{"formula": "La₂Pd₂O₃N", "sg": "Fmmm, no. 69", "case": "on the lattice of La2Ni2O3N", "xc": "DFT-PBEsol", "calculated bandgap [eV]": 0.00}
{"formula": "IrGe", "sg": "R-3m, no. 166", "xc": "r²SCAN+SOC", "formation energy per atom [eV/atom]": -0.06, "observed": "IrGe (Pnma): formation enthalpy = -66.2 kJ/mol (by direct synthesis calorimetry)"}
{"formula": "ReMoB₂", "sg": "Amm2, no. 38", "case": "on the lattice of ReCrB2", "xc": "r²SCAN+rVV10", "calculated bandgap [eV]": 0.00}
{"formula": "Hf₃Si₅C₈", "sg": "P3m1, no. 156", "case": "on the lattice of Ti3Si5C8", "xc": "HISS", "calculated direct band gap [eV]": 1.581}